With LDA, we obtain for MnTiPb2O6 (P4/mmm) a density of states N(E) averaged over approximately E_F ± 0.2 eV of 0.176 states/eV per atom, a spin polarisation in the vicinity of the Fermi level of 96.58 % and a largest on-site spin moment of 2.656 μ_B.

With PBEsol, we obtain for Ni3Pd3Si2 (Pmmm) a cell volume per atom of 12.2 Å³ per atom.

Calculations on Al2Ga4As5Sb (Pm) with HSE06 yield a calculated energy gap of 1.08 eV.

Calculations on ZrHfCN (R3m) with LDA (remark: doubtful: it includes the strain energy of another functional's geometry) yield a ΔE_f of -1.63 eV atom⁻¹.

Calculations on TaLaN2O (Fmmm) with PBEsol yield an a-axis lattice constant of 7.857 Å, a b lattice parameter of 7.973 Å, a unit-cell edge length c of 8.249 Å, a ρ of 9.354 g cm⁻³ and an average distance from each atom to its closest neighbor of 2.137 Å.

With PET-OMat-S+D3(BJ) (machine-learned potential), we obtain for ordered Sb2Se1.5Te1.5 (P-1) (-1% biaxial strain in the (001) plane) an E_strained − E_unstrained of 0.995 meV/atom and a direction-averaged in-plane stress σ_ip (positive for tension) of -0.548 GPa.

With LDA, we obtain for WPt (Pmma) a density of states N(E) averaged over approximately E_F ± 0.2 eV of 0.649 states/eV per atom and a ⟨v_F⟩ of 4.008 10⁵ m/s.

With LDA, we obtain for rutile (titanium dioxide) (remark: doubtful: it includes the strain energy of another functional's geometry) a ΔE_f of -3.37 eV atom⁻¹. Experiment gives TiO2 (P42/mnm) a formation enthalpy of -3.17 eV/atom (rutile, 298 K).

With SevenNet-l3i5 (machine-learned potential), we obtain for hcp cobalt (P63/mmc) a cell volume per atom of 10.8 Å³ per atom. Measurements on it find a volume of 11.07 Å³/atom (diffraction).

Calculations on rhombohedral sodium niobate (R3c) with PBEsol yield a bulk modulus K of 118 GPa. In experiments on NaNbO3 (Pbcm), the bulk modulus is 157.5 GPa (298 K).

Calculations on Pt5La (P6/mmm) with rev-vdW-DF2 yield a calculated energy gap of 0.00 eV. Experiment gives it a band gap of 0 eV (CaCu5 type, a metal, no gap).

Calculations on Hg4Cr2As3I3 (Pm) with PBEsol yield a shortest Hg–neighbor distance in the first coordination shell of 2.511 Å and a longest center-to-vertex distance in the Hg coordination polyhedron of 3.326 Å.

With r2SCAN, we obtain for ordered TiGe0.5Si1.5 (P2/c) (+3% biaxial strain in the (001) plane, other dimensions held) an average distance from each atom to its closest neighbor of 2.579 Å, a shortest Ti–neighbor distance in the first coordination shell of 2.583 Å and a longest center-to-vertex distance in the Ti coordination polyhedron of 3.300 Å.

Calculations on Al5ZnCu3Mn3 (P4mm) with PBEsol yield a net magnetization of 0.53 Bohr magnetons per atom.

With mBJ, we obtain for CdZn2S2Se (P3m1) a calculated energy gap of 2.84 eV.

Calculations on Pt2PdCo3 (P3m1) with MACE-MPA-0 (machine-learned potential) yield a bulk modulus K of 212 GPa.